First-principles data

## Cd2SSe (P-6m2), -1.2% biaxial strain in the (0001) plane
DFT (PBEsol) results
remark: without LO-TO splitting
maximum zone-center phonon frequency (no LO-TO splitting): 217 1/cm

## tellurium (Pm-3m, No. 221), (001)-plane biaxial strain: +1%
DFT-LDA results
V/N: 31.4 Å^3/atom
lab value: unstrained Te (P3121): volume = 33.99 Å³/atom (diffraction)

## Ti₂PtPdSi₂ (Pmn2₁, No. 31), (100)-plane biaxial strain: +1%
DFT (PBE) results
V/N: 15.1 Å^3/atom

## LiMg₆GaO₈ (P4/mmm, No. 123), -2% [110] uniaxial strain
MS2 results
directionally averaged hole effective mass (harmonic mean): 1.360 m0

## ordered Mg₀.₅Zn₀.₅Ni (Fm-3m, No. 225), with the lattice vectors of MgNi₂Sn
DFT (PBEsol) results
average nearest-neighbor distance: 2.638 Å
mean distance between the zinc site and the 8 closest atoms: 2.638 Å

## Ba₂CuMoSe₆ (I4/m, No. 87)
HSE06 hybrid DFT results
magnetic moment: 0.16 Bohr magnetons per atom

## Ti₃NbC₄ (P-43m, No. 215), -2% [110] uniaxial strain
GFN1-xTB (tight binding) results
energy relative to the unstrained structure: 1.334 meV per atom
σ (uniaxial, tension positive): -1.889 GPa

## CoNi₂GeAl₂ (P4mm, No. 99), -2.4% [110] uniaxial strain
DFT (PBE) results
magnetic moment: 0.10 Bohr magnetons per atom

## CuAlCr4S8 (F-43m), +1% biaxial strain in the (111) plane
PBE0 results
magnetic moment: 0.86 Bohr magnetons per atom

## Sr₂MgReO₆ (Fm-3m, No. 225), +2.4% [001]/[110] shear strain
DFT (PBE) results
average nearest-neighbor distance: 2.117 Å
minimum first-shell coordination distance d_min of Sr: 2.790 Å
longest Sr–X distance (X = first-shell neighbor): 2.851 Å

## HgGeO₃ (R32, No. 155), (0001)-plane biaxial strain: -2%
DFT (PBEsol) results
energy relative to the unstrained structure: 11.57 meV per atom
half-trace of the in-plane stress tensor (compression negative): -7.766 GPa

## PdNi3Ge2Si2 (Pm), -2% biaxial strain in the (001) plane
DFT (PBE) results
V/N: 13.5 Å^3/atom

## lithium aluminium oxide (P6₃/mmc, No. 194)
HSE06 hybrid DFT results
calculated minimum direct energy gap: 5.726 eV

## 51R-carborundum, +4.5% equibiaxial strain in (0001), other strain components zero
DFT (PBE) results
directionally averaged hole effective mass (harmonic mean): 0.511 m0
energy relative to the unstrained structure: 69.81 meV per atom
half-trace of the in-plane stress tensor (compression negative): 21.48 GPa
lab value: unstrained SiC (4H, P63mc): hole mass = 1 m_e (300 K)

## GaAlCO (P6₃mc, No. 186)
DFT (PBEsol) results
formation energy: -0.78 eV per atom

## CsCl-type AgLa
DFT (PBE) results
DOS near EF (about ±0.2 eV): 1.095 states/eV per atom
average electron speed at the Fermi level: 4.424 10⁵ m/s
Voigt–Reuss–Hill shear modulus: 13.57 GPa
E_Hill: 37.37 GPa
stiffness matrix element C11: 59.48 GPa
stiffness matrix element C12: 46.10 GPa
lab value: C11 = 60.3 GPa (270 K, elastic constant measurement), C12 = 43.2 GPa (270 K, elastic constant measurement)

## WTiMo₂S₈ (P-6m2, No. 187)
rev-vdW-DF2 results
DOS near EF (about ±0.4 eV): 0.151 states/eV per atom

## MoReS₂Se₂ (P-6m2, No. 187), (0001)-plane biaxial strain: +3.6%
optB88-vdW results
DOS near EF (about ±0.2 eV): 0.636 states/eV per atom

## ordered Sn₀.₅Si₀.₅O₂ (Cmmm, No. 65), +3% [010]/[100] shear strain
PBE0@PBE results
calculated VBM–CBM gap: 4.76 eV

## CdHgSeTe (R3m, No. 160), (0001)-plane biaxial strain: +2%
Stillinger-Weber (force field) results
remark: without LO-TO splitting
maximum zone-center phonon frequency (no LO-TO splitting): 235 1/cm

## Co₅PdNi₄ (P3m1, No. 156), (0001)-plane biaxial strain: -0.75%
DFT (PBEsol) results
magnetic moment: 1.12 Bohr magnetons per atom

## Ni₂W₃ (Immm, No. 71)
PET-OMat-S (machine-learned potential) results
lowest zone-center optical phonon frequency (negative if imaginary): 52.02 1/cm

## ordered Sn₀.₂₅Si₀.₇₅O₂ (R3m, No. 160), at p = 5 GPa
HSE06@PBE results
calculated minimum direct energy gap: 5.297 eV

## CuGeO2 (Cmc21)
DFT (PBE) results
formation energy: -0.78 eV per atom